Simulation summary

Formula  Space group  System  Functional  Heat of formation [eV per atom]  lab value
ErFe3N4  Pnma, No. 62  ISPIN = 1  r²SCAN  -0.34  -
Cs2O  P42/mnm  -  r²SCAN  -1.03  Cs2O (R-3m): formation enthalpy = -345.9 kJ/mol (298 K, thermochemical tables)